DFT results

Experiment gives Sn2BaS5 (Pccn) a = 6.674, b = 10.607, c = 11.394 Å (293 K, diffraction, on the paper's own axes). revPBE+D3 gives Sn2BaS5 (space group Pccn, No. 56) a lattice parameter along the a axis of 6.661 angstrom, a unit cell dimension b of 10.615 angstrom and a c lattice constant of 11.111 angstrom.